Compound; Symmetry; Case; Method; Average volume per atom [Å3/atom]; experiment
CuIn2S4; I-4; -; DFT-PBEsol; 22.4; -
Cs4MgCdGe2; C2/m; -; DFT-PBEsol; 39.9; -
Y6Al2CN; P4/mmm; -; DFT-PBEsol; 21.9; -
C6H12Cl2HgN4O3; P-1; -; HSE06+D3; 10.6; volume = 10.76 Å³/atom (294 K, diffraction)
La2TiNiO6; R-3; -; DFT-r2SCAN; 12.0; -
MgZnSc4Se8; F-43m; -; DFT-PBEsol; 23.7; -
InSnBi; Pnma; +1.5% biaxial strain in the (010) plane; DFT-PBEsol; 28.8; -
YSn2; P6/mmm; -; DFT-r2SCAN; 26.9; -